Computed values

## L12 ScPt3 [Pm-3m]
DFT (PBEsol) results
volume: 15.4 Å³/atom
observed: volume 15.50 Å³/atom (diffraction)

## TiS2 [R-3m]
rev-vdW-DF2 results
volume: 20.7 Å³/atom
observed: TiS2 (C2/m): volume 39.12 Å³/atom (diffraction)

## HfTa2Si6(100) surface [C222, orthorhombic]
r2SCAN meta-GGA results
work function: 4.11 eV

## Ag6GeO4(SO4) [I41/amd, tetragonal]
HSE06 hybrid DFT results
energy of formation: -0.77 eV/atom

## Fe2MoAl [Fm-3m, cubic]
r2SCAN meta-GGA results
root-mean-square Fermi velocity: 4.11 10⁵ m/s
plasma frequency along a: 4.21 eV
plasma frequency along b: 4.21 eV
plasma frequency along c: 4.21 eV

## pyrochlore Bi2Ti2O7
r2SCAN meta-GGA results
net moment: 0.00 μB/atom

## HgSnBi2 [Pmmn, orthorhombic]
DFT (PBEsol) results
volume: 28.6 Å³/atom

## La7Y24InO48 [R-3, rhombohedral]
HSE06 hybrid DFT results
net moment: 0.00 μB/atom